| Compound | Symmetry | Case | lab value | Theory | Remark | Result |
|---|---|---|---|---|---|---|
| tetragonal Al₃CuP₂Se₂ | P4̄m2 | - | - | SCAN+rVV10 | - | orientationally averaged effective hole mass (harmonic average) 0.640 m_0 |
| monoclinic In₃AsS₃ | Cm | -1.5% biaxial strain parallel to (010) | - | hybrid DFT (HSE06) | - | volume 27.7 Å³/atom |
| trigonal tungsten titanium molybdenum selenide W₂TiMoSe₈ | P3m1 | - | - | vdW-DF-cx | doubtful: it includes the strain energy of another functional's geometry | formation energy from the elements -0.67 eV atom⁻¹ |
| SC16 GaAs | - | - | GaAs (F-43m): volume = 22.59 Å³/atom (diffraction) | PET-OMAD-S (machine-learned potential) | - | volume 20.9 Å³/atom |
| tetragonal intermetallic Rh₅Pd₂Zn | I4/mmm | - | - | DFT (PBEsol) | - | N(E) within ~0.2 eV of EF 1.430 states/eV per atom |
| tetragonal intermetallic Mg₄In₃Sn | P4/mmm | - | - | hybrid DFT (HSE06) | doubtful: it includes the strain energy of another functional's geometry | formation energy from the elements -0.11 eV atom⁻¹ |
| hexagonal Te₂Se | P6₃mc | initial space group Cmc21 | - | PET-MAD-S 1.6 (machine-learned potential) | doubtful: it includes the strain energy of another functional's geometry | formation energy from the elements 0.03 eV atom⁻¹ |
| tetragonal ordered GeSe₀.₅Te₀.₅ | P4/mmm | - | - | hybrid DFT (HSE06) | doubtful: the k-points may have missed a band edge, or a crossing of bands | calculated energy gap 0.15 eV |
| AlB2-type TaB₂ | P6/mmm | - | Debye temperature = 452 K (calorimetric, low-temperature heat capacity) | rev-vdW-DF2 | - | θD from elastic constants 633.0 K |
| Si2CAs4 | Aea2 | - | - | DFT (PBEsol) | - | formation energy from the elements 0.53 eV atom⁻¹ |
| SrBi2TiO6 | R3 | - | - | SCAN | - | absorption edge at α = 10 μm⁻¹ 3.160 eV; reflectance at 589 nm 20.56 %; index of refraction at 589 nm 2.659; absorption index k at 589 nm 0.000; index of refraction at 193 nm 1.989; absorption index k at 193 nm 1.837 |
| Mn3Ga2Si | Cmmm | on the lattice of Mn3Al2Si | - | r2SCAN+rVV10 | - | net spin moment 1.28 μ_B/atom |